Computed values

optB88-vdW gives Be3Mn4Si3O12S (space group P-43n) an elastic modulus C33 of 160 GPa, an elastic modulus C44 of 51.5 GPa and an elastic modulus C66 of 51.5 GPa.
Experimentally, AgGaSe2 (I-42d) has a bulk modulus of 54.8 GPa (chalcopyrite). DFT-LDA predicts that chalcopyrite AgGaSe2 has a bulk modulus B_0 of 68 GPa.
vdW-DF-cx gives the strontium germanide SrGe2 (space group P-3m1) an E_form of -0.57 eV/atom.
When Cs2AgInCl6 (Fm-3m) is measured, the volume is 28.68 Å³/atom (213 K, diffraction). BEEF-vdW predicts that Cs2AgInCl6 double perovskite (space group Fm-3m) has a cell volume per atom of 31.6 Å³ per atom.
GGA-PBE predicts that Na3VB6O13 (space group P2_12_12_1) (remark: it relaxed far from the starting structure) has a calculated smallest direct gap of 3.49 eV.
Experiment gives LiIn (Fd-3m) a = 6.79 Å (NaTl type, 300 K, neutron diffraction). GGA-PBE predicts that LiIn (space group Fd-3m) has a lattice constant a of 6.900 Å.
In experiments on TaN (P6/mmm), the volume is 11.31 Å³/atom (diffraction). B3LYP predicts that cubic TaN has a cell volume per atom of 10.9 Å³ per atom.
Measurements on Re2P (Pnma) find a bulk modulus of 304 GPa (powder). RPBE predicts that the rhenium phosphide Re2P (space group Pnma) has a bulk modulus B_0 of 289 GPa.
When Cu4O3 (I41/amd) is measured, the band gap is 1.34 eV (film, UV-visible transmission). HSE gives Cu4O3 (space group I41/amd) a calculated bandgap of 2.49 eV.
Measurements on MgCr2O4 (Fd-3m) find a formation enthalpy of -1771.1 kJ/mol (298 K). optB88-vdW gives CaTi2O4-type MgCr2O4 an E_form of -2.42 eV/atom.
DFT-LDA predicts that the Y-Fe compound YFe3 (space group R-3m) has a cell volume per atom of 13.6 Å³ per atom.
When Na3Sn2ClF6 (R-3c) is measured, the optical gap is 3.88 eV (UV-vis-NIR diffuse reflectance edge). HSE predicts that Na3Sn2ClF6 (space group R-3c) (structure from r2SCAN relaxation) has a calculated bandgap of 4.24 eV.